Simulation summary

ZrTaSi (P4/nmm) by r2SCAN => cell volume per atom 18.1 A^3/atom
beta-HgS (F-43m, cubic) by LDA => cell volume per atom 24.8 A^3/atom [measured: volume = 25.05 Å³/atom (diffraction)]
HgPbSe2 (P-4m2, tetragonal) by HSE06 => cell volume per atom 34.6 A^3/atom
WIrO4 (Cmmm, orthorhombic) by HSE06 => cell volume per atom 10.9 A^3/atom